Calculated properties

formula & symmetry & system & theory & remark & volume per atom [Å³/atom] & observed \\
\hline
CsGaO2 (cesium gallium oxide) & Fd-3m & at 5 GPa & LDA & - & 17.4 & - \\
Hf2SSeTe2 & P3m1 & - & optB88-vdW & - & 27.2 & - \\
Ga2AlPAs2 & Cm & +2% biaxial strain in the (001) plane & PET-OMAD-S (machine-learned potential) & - & 22.4 & - \\
BaAlGe (barium aluminum germanide) & P-6m2 & +2.25% biaxial strain in the (0001) plane & r²SCAN & - & 29.3 & - \\
intermetallic Au3Cu5Sn8 & Pm & +3% uniaxial strain along [001] & PET-OMat-S (machine-learned potential) & - & 21.3 & - \\
ordered In0.75Al0.25N & R3m & +1.6% biaxial strain in the (0001) plane & CHGNet 0.3.0+D3(BJ) (machine-learned potential) & - & 14.6 & - \\
CsGeI2Br & P4/mmm & - & MACE-MPA-0 (machine-learned potential) & - & 41.2 & - \\
intermetallic Li3Zn & Fm-3m & - & MACE-MPA-0 (machine-learned potential) & - & 16.7 & - \\
intermetallic IrCo2 & P-3m1 & - & MACE-MPA-0 (machine-learned potential) & not the ground state & 12.4 & - \\
B2 MgAg & Pm-3m & at 8 GPa & EAM (force field) & - & 18.0 & MgAg (Pm-3m) at ambient pressure: volume 18.16 Å³/atom (diffraction) \\
intermetallic Ru5Ir & P-6m2 & - & PBE & - & 13.9 & - \\
MgGeN2 & P3m1 & - & PBE & - & 12.3 & - \\
greenockite (CdS) & - & - & PBE & - & 25.9 & volume 25.12 Å³/atom (diffraction) \\
RuAuGe2 (ruthenium gold germanide) & Pmn21 & - & PBE & - & 17.0 & - \\
Rb4HCl3 & P4/mmm & - & PBE & - & 35.6 & - \\
Sc3Ta3Al2N2 (scandium tantalum aluminum nitride) & Amm2 & - & MACE-MPA-0 (machine-learned potential) & - & 15.8 & - \\
In4TeSeS2 & P3m1 & +1.5% biaxial strain in the (0001) plane & MACE-MPA-0+D3(BJ) (machine-learned potential) & - & 30.4 & - \\
delta3-MoN & - & +0.5% uniaxial strain along [0001] & PBE & - & 10.1 & unstrained MoN (P63mc): volume 10.01 Å³/atom (diffraction) \\
ordered Ge0.5Si0.5O2 & P21/c & - & PBEsol & - & 8.6 & - \\
Sc5Al2N7 (scandium aluminum nitride) & C2/m & - & r²SCAN & - & 10.6 & - \\
CsRbAl2BrCl5 & Imm2 & - & LDA & - & 26.7 & - \\
tetragonal SrTiO3 & I4/mcm & - & MACE-MPA-0+D3(BJ) (machine-learned potential) & - & 12.0 & volume 11.84 Å³/atom (diffraction) \\
Ga2ScBN4 & P3m1 & - & rev-vdW-DF2 & - & 10.0 & - \\
VMoO5 (vanadium molybdenum oxide) & I4mm & - & PBEsol & - & 16.3 & VMoO5 (P4/n): volume 13.30 Å³/atom (diffraction) \\